Calculated properties

Formula & Space group & Functional & Enthalpy of formation [eV/atom] & experiment \\
\hline
SrHf2N3 & P-3m1 & r2SCAN & -1.72 & - \\
BaSnF6 (barium hexafluorostannate) & R-3, #148 & r2SCAN & -3.37 & - \\
MgCN2 (magnesium cyanamide) & I-42d, #122 & r2SCAN+rVV10 & -0.68 & MgCN2 (R-3m): formation enthalpy -61 kcal/mol, or -0.661 eV/atom (298 K) \\
CoSc7Br12 & R-3, #148 & r2SCAN+rVV10 & -1.69 & - \\
Nb3Sn (niobium stannide) & P4_2/n, #86 & r2SCAN & 0.00 & NbSn0.3333 (alloy, Pm-3n): formation enthalpy -21.59 kJ/mol, or -0.1678 eV/atom (298 K, Knudsen effusion mass spectrometry at high temperature) \\
Hf2Ni2Sn & P4_2/mnm, #136 & r2SCAN & -0.58 & - \\
Nb3Cr3N & Fd-3m, #227 & PBEsol & -0.46 & - \\
ScHf4N5 & I4/m & r2SCAN & -1.99 & - \\
Sc5S7 & C2/m & r2SCAN & -2.16 & - \\
CsPb2I5 & I4/mcm, #140 & r2SCAN+rVV10 & -1.01 & - \\
Mg2MnIr5B2 & P4/mbm, #127 & r2SCAN & -0.53 & - \\
CoSc8Al7F48 & R-3, #148 & PBE0 & -3.88 & - \\
C15 ZrFe2 & Fd-3m, #227 & r2SCAN & -0.20 & formation enthalpy -75 kJ/mol (298.15 K, value recommended from a review of earlier thermodynamic measurements) \\
Zn2AsI & I-42d, #122 & r2SCAN+rVV10 & -0.38 & - \\
half-Heusler yttrium platinum antimonide & - & r2SCAN+rVV10 & -1.34 & - \\
TaFeP & Pnma & r2SCAN & -0.73 & - \\
Y2TiN & Immm & r2SCAN+rVV10 & -0.97 & - \\
Ti(CO3)2 (titanium(IV) carbonate) & P2_1/c, #14 & r2SCAN & -1.97 & - \\
Ca8Mn15NiSb16 & Cm, #8 & r2SCAN+rVV10 & -0.60 & - \\
Mn31NbN32 & I4/mmm, #139 & r2SCAN & -0.60 & - \\
InSiSe3 & R-3 & r2SCAN & -0.62 & - \\
Co2CuSnGe & Pmma & r2SCAN+rVV10 & -0.02 & - \\
Hf3HgC & Cmcm & r2SCAN & -0.60 & - \\
Rb2MoS4 (rubidium tetrathiomolybdate) & Pnma, #62 & r2SCANh & -1.15 & - \\